We ran r2SCAN+rVV10 on GeSe2 (P41212) and found that its bulk modulus B_0 is 25 GPa. When Co2Ga2Se5 (P-3m1) (at a pressure of 4.5 GPa) is calculated with optB88-vdW, the average volume per atom is 20.0 Å³ per atom. We ran DFT-HSE06 on β-FeSi2 and found that its largest Si–ligand distance in the first coordination shell is 2.562 angstrom. We ran DFT-PBEsol on CsVCl6 (R-3m) (remark: doubtful) and found that its hole effective mass m_h* harmonically averaged over directions is 2.027 m0. We ran optPBE-vdW on Gd9ZnGa2 (Cmmm) and found that its density of states N(E) averaged over approximately E_F ± 0.4 eV is 2.342 states/eV per atom, its spin polarisation in the vicinity of the Fermi level is -51.31 % and its largest atomic spin magnetic moment is 6.987 μ_B. When C10H12N2 (P-1) is calculated with r2SCAN+D3(BJ), the ΔE_f is -0.12 eV/atom. When LaCoIn5 (P4/mmm) (+2.25% shear deformation between [100] and [001]) is calculated with DFT-HSE06, the density of states N(E) averaged over approximately E_F ± 0.2 eV is 0.300 states/eV per atom. We ran PET-OMAD-S+D3(BJ) (machine-learned potential) on C6H18BGaO (P21/c) (at 0.5 GPa) and found that its average volume per atom is 7.7 Å³ per atom. In the lab, C6H18BGaO (P21/c) at ambient pressure shows a volume of 9.26 Å³/atom (190 K, diffraction). When MgZrPdIn (F-43m) is calculated with PET-OMat-S (machine-learned potential), the wavenumber of the lowest-lying optical phonon at the Brillouin zone centre (negative if imaginary) is 69.22 cm⁻¹. When Fe2GaC (P-6m2) is calculated with PET-OMat-S (machine-learned potential), the ΔE_f is -0.05 eV/atom. When Cu2IrAl3 (P4/mmm) is calculated with DFT-PBEsol, the density of states N(E) averaged over approximately E_F ± 0.2 eV is 0.333 states/eV per atom. When NaAg3HfS4 (Ima2) is calculated with PET-MAD-S 1.6 (machine-learned potential), the bulk modulus B_0 is 25 GPa. We ran DFT-r2SCAN on MnFe3PtNi3 (Cm) (+2.4% shear deformation between [010] and [001]) (remark: not the ground state) and found that its net spin moment is 1.91 μB per atom. When In8P7Sb (P-4m2) is calculated with PET-OMAD-S (machine-learned potential), the c44 is 39.08 GPa, the ν (Hill average) is 0.295, the Vickers hardness predicted by an empirical model is 4.389 GPa, the aggregate compressional wave velocity V_P is 4.499 km/s, the polycrystalline transverse sound velocity is 2.425 km/s and the elastic-constant Debye temperature T_D is 270.7 K. When In3Se4 (R-3m) (-1.2% uniaxial strain along [1-100]) is calculated with r2SCAN+D3(BJ), the density of states N(E) averaged over approximately E_F ± 0.2 eV is 0.154 states/eV per atom, the total energy per atom referenced to zero strain is 0.961 meV per atom and the σ (uniaxial, tension positive) is -0.991 GPa. When Nb7Ni (I4/mmm) is calculated with MACE-MPA-0 (machine-learned potential), the Voigt–Reuss–Hill shear modulus is 36.71 GPa, the Hill-averaged Young's modulus is 103.4 GPa, the c11 is 240.8 GPa, the c12 is 178.6 GPa, the c13 is 144.1 GPa and the c33 is 272.9 GPa.